{"compound": "Ba₃Ir₂Zn₇", "space_group": "I4/mmm", "method": "r²SCAN, for its lowest face", "surface energy [J/m²]": 0.38, "work function [eV]": 3.02}
{"compound": "antiperovskite Mn₃InN", "space_group": "Pm3̄m", "system": "(310) slab", "method": "DFT (r2SCAN)", "surface energy [J/m²]": 1.2}
{"compound": "Fe₃Ni₁₃", "space_group": "P6̄m2", "method": "DFT (r2SCAN)", "root-mean-square Fermi velocity [10⁵ m/s]": 4.30, "plasma frequency along a [eV]": 5.82, "plasma frequency along b [eV]": 5.82, "plasma frequency along c [eV]": 5.45}
{"compound": "TbNiBi", "space_group": "F-43m", "method": "DFT (r2SCAN)", "bulk modulus [GPa]": 89}
{"compound": "MgSb₂O₆", "space_group": "P3̄1m", "system": "(0001) slab", "method": "DFT (r2SCAN)", "ionization energy [eV]": 7.4}
{"compound": "ThNi₂Si₂", "space_group": "P4/nmm", "method": "DFT (r2SCAN)", "shear modulus [GPa]": 89, "Young's modulus [GPa]": 226}
{"compound": "orthorhombic Ta₃N₅", "system": "(023) slab", "method": "DFT (r2SCAN)", "surface energy [J/m²]": 1.3}
{"compound": "Hf₂Ni₃Si", "space_group": "P6₃/mmc", "system": "(202̄1) slab, treated as non-magnetic", "method": "DFT (r2SCAN)", "surface energy [J/m²]": 2.3}
{"compound": "Ag₂FeSnSe₄", "space_group": "I4̄", "method": "DFT (r2SCAN)", "bulk modulus [GPa]": 52}
{"compound": "BaLaTe₄", "space_group": "C2/m", "system": "(100) slab", "method": "DFT (r2SCAN)", "surface energy [J/m²]": 0.3}
{"compound": "NaGdF₄", "space_group": "P1", "method": "an estimate of Ce³⁺'s light (r²SCAN+U ΔSCF and a learned potential's force constants)", "estimated Stokes shift of Ce³⁺ [eV]": 0.25, "estimated width of each of Ce³⁺'s two emission bands at 300 K [meV]": 197}
{"compound": "Al₂IrO₆", "space_group": "P4₂/mnm", "method": "DFT (r2SCAN)", "elongation of the equilibrium shape": 1.81, "flatness of the equilibrium shape": 1, "mean surface energy of the equilibrium shape [J/m²]": 1.252, "formation energy of a 5 nm particle [eV per atom]": -2.027}
{"compound": "In₃Al₈Sb₁₃", "space_group": "P1", "system": "treated as non-magnetic", "method": "HSEsol", "computed band gap [eV]": 0.4}
{"compound": "Li₅GaGe₂O₈", "space_group": "P2₁", "system": "(101̄) slab", "method": "DFT (r2SCAN)", "surface energy [J/m²]": 0.9}
{"compound": "VNi27Si26", "space_group": "Pm-3m", "method": "DFT (r2SCAN)", "formation energy [eV per atom]": -0.3}
{"compound": "VMo₇Br₁₆Cl₈", "space_group": "Cm", "method": "r²SCAN+U+rVV10", "shear modulus [GPa]": 6, "Young's modulus [GPa]": 15}
{"compound": "Ba₃Bi₂O", "space_group": "Pbam", "method": "r²SCAN+rVV10", "density [g/cm³]": 6.69, "energy above competing phases [meV/atom]": 28, "cohesive energy [eV/atom]": 4.12}
{"compound": "scheelite-type BaMoO₄", "method": "vdW-DF-cx", "formation energy [eV per atom]": -2.6, "experiment": "formation enthalpy -373.8 kcal/mol, or -2.702 eV/atom (298 K)"}
{"compound": "In₄Sn₃O₁₂", "space_group": "P1̄", "method": "DFT (r2SCAN)", "volume [Å³ per atom]": 12}
{"compound": "Zn₂SiO₄-IV", "method": "a fit to the RPA's screening (on r²SCAN's bands)", "inverse range of the screening [Å⁻¹]": 1.40}
{"compound": "HfAl2Ge", "space_group": "I4/mmm", "method": "r²SCAN+rVV10", "volume [Å³ per atom]": 17}
{"compound": "AcHf₂N₃", "space_group": "P3̄m1", "method": "DFT (r2SCAN)", "shear modulus [GPa]": 142, "Young's modulus [GPa]": 341}
{"compound": "HfNi₆Si₄", "space_group": "R3̄m", "system": "(112̄3) slab, treated as non-magnetic", "method": "DFT (PBEsol)", "surface energy [J/m²]": 2.1}
{"compound": "CsBaI₃", "space_group": "Cmcm", "system": "(010) slab", "method": "r²SCAN+rVV10", "surface energy [J/m²]": 0.2}
{"compound": "Pb31WSe32", "space_group": "Fmm2", "method": "r²SCAN+rVV10", "volume [Å³ per atom]": 29}
{"compound": "ordered Zr₀.₁₂₅Ti₀.₈₇₅N", "space_group": "Fm3̄m", "system": "(100) slab", "method": "DFT (r2SCAN)", "remark": "on the TiN side of (100), next to N and Ti", "barrier to splitting adsorbed H2 in r2SCAN [eV]": 0.71, "barrier to splitting gaseous H2 in r2SCAN [eV]": 0.586, "energy of H2's fragments side by side in r2SCAN [eV]": 0.42, "transition-state energy for splitting H2 in r2SCAN [eV]": 0.59}
{"compound": "ZrPtAl", "space_group": "P-62m", "method": "DFT (r2SCAN)", "formation energy [eV per atom]": -1.1}
{"compound": "LaScAl₄", "space_group": "R3̄m", "method": "r²SCAN+rVV10", "bulk modulus [GPa]": 80}
{"compound": "NbWSe₄", "space_group": "Pm", "method": "r²SCAN+rVV10", "density [g/cm³]": 7.69, "energy above competing phases [meV/atom]": 15, "cohesive energy [eV/atom]": 5.13, "states at Fermi level [per eV per atom]": 0.19}
{"compound": "V3Al2C", "space_group": "P4132", "system": "(110) surface", "method": "DFT (r2SCAN)", "surface energy [J/m²]": 2.4}
{"compound": "Al2(CN2)3", "space_group": "R-3c", "method": "hybrid DFT (HSE06)", "computed band gap [eV]": 4.2}
{"compound": "TaNb₆Au", "space_group": "Pm3̄", "system": "(111) slab", "method": "DFT (r2SCAN)", "surface energy [J/m²]": 2.4}